Calculated properties

We ran DFT-PBEsol on MgCdZnTeO₆ (space group R3, #146) (remark: without LO-TO splitting) and found that its highest zone-center phonon is 684 cm-1.
When TaMoRuPt (space group Ama2, #40) is calculated with hybrid DFT (HSE06), the formation energy is -0.22 eV/atom.
We ran DFT-PBEsol on AgY2Sc (space group P4/mmm) (on the lattice of MgY2Sc) (remark: doubtful: it relaxed to a cell whose proportions differ from the given one's by over 8%) and found that its density of states within about 0.2 eV of the Fermi level is 1.545 states/eV per atom, its mean Fermi velocity is 2.291 10⁵ m/s, its Drude plasma energy (mean over directions) is 3.330 eV, its Drude plasma energy (in the basal plane) is 3.654 eV, its Drude plasma energy (along c) is 2.560 eV and its resistivity times mean free path, ρλ (mean over directions) is 13.11 10⁻¹⁶ Ω m².
When KAgZnSeS (space group P1̄, #2) is calculated with DFT (r2SCAN), the volume is 25.7 Å³/atom.
We ran MGGAC on BaMoAsO₆ (space group P312, #149) and found that its magnetic moment is 0.11 μB/atom.
We ran DFT-PBEsol on Sc₄NSe₃ (space group Cmmm, #65) and found that its bulk modulus is 105 GPa.
When Zr3Au2Cd (space group P4/mmm) is calculated with r2SCAN+rVV10+SOC, the formation energy is -0.42 eV/atom.
We ran PET-OMat-S (machine-learned potential) on Pb₂SnSTe₂ (space group P3m1, #156) ((0001) biaxial strain, ε∥ = +1.6%, ε⊥ = 0) (remark: without LO-TO splitting) and found that its highest zone-center phonon is 162 cm-1.
When MgPd₂O₃ (space group C2/m, #12) (fixed MgNi₂O₃ cell) is calculated with optB88-vdW, the density of states within about 0.4 eV of the Fermi level is 0.411 states/eV per atom.
When K₂PtF₆ (space group Fm3̄m, #225) is calculated with hybrid DFT (HSE06), the formation energy is -2.25 eV/atom. In experiments on K2PtF6 (P-3m1), the formation enthalpy is -2055 kJ/mol (at 298 K, by solution calorimetry).
When SiBiTe₃ (space group P3̄1m, #162) is calculated with DFT (LDA), the formation energy is -0.15 eV/atom.
We ran DFT-PBEsol on BaCaAuAs (space group F4̄3m, #216) (remark: doubtful) and found that its static dielectric constant is 46.7.
We ran DFT (r2SCAN) on V₆Mo₃ZnW₂ (space group Immm, #71) and found that its volume is 14.2 Å³/atom.
We ran DFT (r2SCAN) on NaLiCdO₂ (space group P3m1, #156) and found that its formation energy is -1.54 eV/atom.
We ran HSE06+D3 on SnTeS₄ (space group C2/m, #12) and found that its volume is 24.1 Å³/atom.
We ran DFT-PBEsol on LaCO (space group C2/m, #12) (remark: without LO-TO splitting) and found that its highest zone-center phonon is 1874 cm-1.
When Ru₂PdPtO₈ (space group Immm, #71) is calculated with MS0 (remark: doubtful: the cell and its end members may not have kept one structure), the energy of mixing from RuPdO4 and RuPtO4 in the Cmmm structure is 6.962 meV/atom.
When SrHfAs₂O₈ (space group P3̄m1, #164) is calculated with PET-OMat-S (machine-learned potential), the lowest optical phonon at the zone centre (negative if imaginary) is -65.54 cm⁻¹.
We ran DFT (r2SCAN) on tetragonal KN3 (space group I4/mcm) (remark: without LO-TO splitting) and found that its highest zone-center phonon is 2108 cm-1. Experiment gives KN3 (I4/mcm) a highest zone-centre phonon of 2030 cm⁻¹ (powder, IR spectroscopy).
When Zn₃InAlSe₃S₃ (space group P1, #1) is calculated with DFT (r2SCAN), the static dielectric constant is 9.1.
When Al6P4AsSb (space group P3m1) is calculated with HISS, the calculated band gap is 1.06 eV.
We ran r2SCAN+rVV10 on Nb6InSn (space group Pm-3) (-1% uniaxial strain along [001]) and found that its volume is 18.5 Å³/atom.
When Sc₂O₂Se (space group P3̄m1, #164) is calculated with hybrid DFT (HSE06), the calculated smallest direct gap is 2.937 eV.
We ran PET-OMat-S (machine-learned potential) on B₅N₄As (space group Imm2, #44) and found that its bulk modulus is 281 GPa.
When MgSc₂In (space group Cmcm, #63) is calculated with HSEsol, the density of states within about 0.2 eV of the Fermi level is 0.515 states/eV per atom.
We ran DFT (r2SCAN) on PtSb₂ (space group Fm3̄m, #225) (remark: doubtful) and found that its mean Fermi velocity is 7.350 10⁵ m/s.
When ZnAlPSe (space group R3m, #160) is calculated with PET-OMAD-S (machine-learned potential), the bulk modulus is 73 GPa.
We ran hybrid DFT (HSE06) on ordered GaP₀.₂₅As₀.₂₅Sb₀.₅ (space group Amm2, #38) and found that its calculated smallest direct gap is 0.733 eV.
We ran LC-ωPBE on Ga₂TaBiO₈ (space group Cmmm, #65) and found that its calculated band gap is 7.13 eV.
We ran MACE-MPA-0+D3(BJ) (machine-learned potential) on GaVO₄ (space group I4̄, #82) (remark: without LO-TO splitting) and found that its highest zone-center phonon is 900 cm-1.
We ran r2SCAN-L on ordered Ga₀.₅Al₀.₅P (space group C2/m, #12) and found that its volume is 20.6 Å³/atom.
We ran SevenNet-l3i5 (machine-learned potential) on Rb₂PdF₃Cl (space group Amm2, #38) and found that its formation energy is -1.99 eV/atom.